When orthorhombic boron nitride (BN) (Fmm2, no. 42) is calculated with rev-vdW-DF2, the cell volume per atom is 8.9 Å3/atom. When BN (F-43m) is measured, the volume is 5.91 Å³/atom (diffraction).
When Ti2SeS (P-6m2) is calculated with GGA-PBEsol, the enthalpy of formation is -1.39 eV per atom.
We ran GGA-PBEsol on anatase (titania) (-1% biaxial strain in the (110) plane) (remark: doubtful) and found that its reciprocal of the direction-averaged inverse hole effective mass is 1.384 m₀. Measurements on unstrained TiO2 (anatase, I41/amd) find a hole mass of 0.8 m_e (298 K).
We ran vdW-DF-C09 on rhombohedral Na2SbNbO6 (R-3, no. 148) and found that its electron band mass is 0.48 m₀.
We ran GGA-PBEsol on monoclinic Y3Sc2BN6 (Cm, no. 8) (remark: doubtful) and found that its electron band mass is 0.49 m₀.
We ran HSE06 on a two-dimensional crystal of InSbSeTe2 and found that its electron affinity is 4.83 eV.
When cubic IrPt (Pm-3m, no. 221) (on the lattice of CoPt) is calculated with PW91, the D(E) averaged from about 0.2 eV below to about 0.2 eV above E_F is 1.343 states/eV per atom and the Fermi velocity averaged over the Fermi surface is 3.916 10⁵ m/s.
When orthorhombic La2LuAl3O9 (Cmmm, no. 65) is calculated with GGA-PBEsol (remark: doubtful: it includes the strain energy of another functional's geometry), the enthalpy of formation is -3.29 eV per atom.
We ran GGA-PBE on rhombohedral InBBi2 (R3m, no. 160) (on the lattice of InBSb2) and found that its D(E) averaged from about 0.2 eV below to about 0.2 eV above E_F is 0.258 states/eV per atom and its Fermi velocity averaged over the Fermi surface is 5.085 10⁵ m/s.
We ran GW (G₀W₀@PBE) on zinc-blende ZnSe (+2% biaxial strain in the (001) plane) and found that its calculated band gap is 2.17 eV. Experimentally, unstrained ZnSe (F-43m) has a band gap of 2.58 eV (298 K, direct).
When hexagonal ScRu2 (P6_3/mmc, no. 194) (+0.75% biaxial strain in the (10-10) plane) is calculated with r²SCAN, the D(E) averaged from about 0.4 eV below to about 0.4 eV above E_F is 0.957 states/eV per atom, the strain energy is 1.079 meV atom⁻¹ and the average in-plane stress (σ_xx + σ_yy)/2 (tensile > 0) is 1.674 GPa.
We ran r²SCAN on cubic Mg2SSe (F-43m, no. 216) and found that its enthalpy of formation is -1.55 eV per atom.
When a sheet of MoSeTe (+2% biaxial strain in its plane) is calculated with SevenNet-0 (machine-learned potential), the strain energy is 8.678 meV atom⁻¹ and the mean in-plane 2D stress (positive = tensile) is 1.956 N/m.
We ran GGA-PBE on CuAuRe2O8 (I-4) and found that its calculated band gap is 0.68 eV.
We ran GGA-PBEsol on NbFeCo3Cu3 (P-4m2) (-3.6% uniaxial strain along [001]) and found that its net magnetization is 0.56 Bohr magnetons per atom.
We ran r²SCAN on monoclinic NaPSe2 (C2/m, no. 12) and found that its calculated lowest direct band-gap energy E_dir is 0.877 eV.
When WReS4 (P-6m2) is calculated with SCAN, the net magnetization is 0.14 Bohr magnetons per atom.
We ran PBE+D3(BJ) on trigonal NbWS3Se (P3m1, no. 156) (remark: without LO-TO splitting) and found that its highest phonon wavenumber at q = 0 (without LO–TO splitting) is 410 cm^-1.
We ran GW (G₀W₀@PBEsol) on hexagonal caesium selenide (Cs2Se) (P6_3/mmc, no. 194) (at 1 GPa) and found that its calculated lowest direct band-gap energy E_dir is 3.414 eV.
We ran GGA-PBEsol on monoclinic KLaSiS4 (P2_1/m, no. 11) and found that its calculated lowest direct band-gap energy E_dir is 2.531 eV.
When cubic Li2AuAs (Fm-3m, no. 225) is calculated with PBE+D4 (remark: without LO-TO splitting), the highest phonon wavenumber at q = 0 (without LO–TO splitting) is 373 cm^-1.
We ran MEAM (force field) on rhombohedral carborundum (SiC) (R-3m, no. 166) (+1.6% uniaxial strain along [11-20], other dimensions held) (remark: without LO-TO splitting) and found that its highest phonon wavenumber at q = 0 (without LO–TO splitting) is 1494 cm^-1. In the lab, unstrained SiC (3C (zinc blende), F-43m) shows a highest zone-centre phonon of 797.5 cm⁻¹ (292 K, FTIR reflectance).
We ran MACE-MPA-0 (machine-learned potential) on MgSnN2 (P3m1) (+1.6% biaxial strain in the (11-20) plane) and found that its cell volume per atom is 14.8 Å3/atom.
When rhombohedral InGa3Al2N6 (R3, no. 146) is calculated with HSE06@PBE, the calculated band gap is 3.23 eV.